Simulation summary

With SevenNet-0 (machine-learned potential), we obtain for IrNb2O8Ru (Cmmm) (+3% uniaxial strain parallel to [010]) an E_strained − E_unstrained of 8.750 meV/atom and an applied uniaxial stress (σ > 0 for tension) of 7.888 GPa. With rev-vdW-DF2, we obtain for antimony (Sb) (R-3m) (remark: doubtful) a mean density of states in a window of roughly ±0.4 eV centred on E_F of 0.488 states/eV per atom and an energy per atom referenced to the R-3m structure of -8.42 meV/atom. With r²SCAN, we obtain for CdO3Sn2 (C2/m) (-1.2% uniaxial strain parallel to [010]) a V/N of 17.6 A^3/atom. With revPBE, we obtain for BST50 (BaSrTi2O6) (P4/mmm) (-0.75% uniaxial strain parallel to [001]) a calculated minimum direct band gap of 1.986 eV. Experimentally, BaSrTi2O6 (alloy, Pm-3m) has a smallest direct gap of 3.96 eV (film, optical transmittance). Calculations on Mo2S3Se (P3m1) (at 1.5 GPa) with HSE06@PBE yield a calculated E_g of 1.20 eV. Measurements on Mo2S3Se (alloy, P63/mmc) find an optical gap of 1.79 eV (1 layer, photoluminescence). Calculations on lithium thioindate (LiInS2) (Pna21) with PBE+D3(BJ) yield a V/N of 22.4 A^3/atom. Experiment gives LiInS2 (Pna21) a volume of 22.43 Å³/atom (diffraction). With r²SCAN, we obtain for titanium dioxide (TiO2) (Fd-3m) a ρ of 3.612 g/cm³, an average distance from each atom to its closest neighbor of 1.970 Å, a lattice parameter a of 8.375 Å and an average nearest-neighbor distance at the 6-coordinate Ti site of 1.970 Å. Measurements on TiO2 (rutile, P42/mnm) find a density of 4.23 g/cm³ (from specific gravity). With PBE, we obtain for a nanosheet of AgBP2S6 (biaxial strain ε_∥ = -1.5%) a hole effective mass (harmonic mean over directions) of 0.892 m₀, an E_strained − E_unstrained of 3.090 meV/atom and an average in-plane stress (tensile positive) of -1.005 N/m. Calculations on Al7As6P (R3m) (-1.2% uniaxial strain parallel to [0001]) with PET-OMat-S (machine-learned potential) yield a V/N of 23.0 A^3/atom. Calculations on Co2Fe3Pd (Cmmm) with PET-OMat-S (machine-learned potential) yield an E_form of 0.03 eV per atom. Calculations on Al2Bi3O9Ti (P4/mmm) (under 4 GPa) with PBEsol yield a mean density of states in a window of roughly ±0.4 eV centred on E_F of 0.181 states/eV per atom. Calculations on CsCl-type BeTi with PET-OMat-S (machine-learned potential) (remark: without LO-TO splitting) yield a top zone-centre optical mode of 474 cm^-1. Calculations on B3NiPd2 (Cmcm) (+1% uniaxial strain parallel to [010]) with CHGNet 0.3.0 (machine-learned potential) yield an E_strained − E_unstrained of 0.188 meV/atom and an applied uniaxial stress (σ > 0 for tension) of 0.701 GPa. With PBEsol, we obtain for AlAs2In3P2 (Cm) (+2% biaxial strain parallel to (001)) a calculated E_g of 0.36 eV. With r²SCAN, we obtain for Cd4OSb2 (I4/mmm) a mean density of states in a window of roughly ±0.2 eV centred on E_F of 0.186 states/eV per atom. With r²SCAN, we obtain for C4ErSc (Pmmm) a mean density of states in a window of roughly ±0.2 eV centred on E_F of 0.428 states/eV per atom, a spin polarization near the Fermi level of -43.54 % and a highest spin magnetic moment among all atomic sites of 2.708 Bohr magnetons. With PBE0, we obtain for HfGeSi2O8 (P3m1) a calculated E_g of 6.60 eV. Calculations on HfO8Zr3 (Amm2) (+3% biaxial strain parallel to (010)) with PBE0@PBE yield a calculated minimum direct band gap of 6.886 eV. Calculations on Ba2HfO4 (I4/mmm) (uniaxially strained by -3% along [001], zero transverse strain) with PBE yield an E_strained − E_unstrained of 9.691 meV/atom and an applied uniaxial stress (σ > 0 for tension) of -6.385 GPa. With LDA, we obtain for Mn4Ni3Pd (Im-3m) (under 8 GPa) a V/N of 11.2 A^3/atom. With r²SCAN, we obtain for bcc nickel (remark: doubtful: it includes the strain energy of another functional's geometry) an E − E_fcc of 119.2 meV/atom. Calculations on Pd5AuSn2 (Amm2) with optB88-vdW yield a V/N of 17.1 A^3/atom. Calculations on Mg2O3Zn (P-6m2) with BLYP+D3 (remark: doubtful: it includes the strain energy of another functional's geometry) yield a relative energy vs. P-3m1 ordering of -3.842 meV/atom. Calculations on cesium selenide (Cs2Se) (P63/mmc) (under 0.5 GPa) with PBE (remark: without LO-TO splitting) yield a top zone-centre optical mode of 103 cm^-1.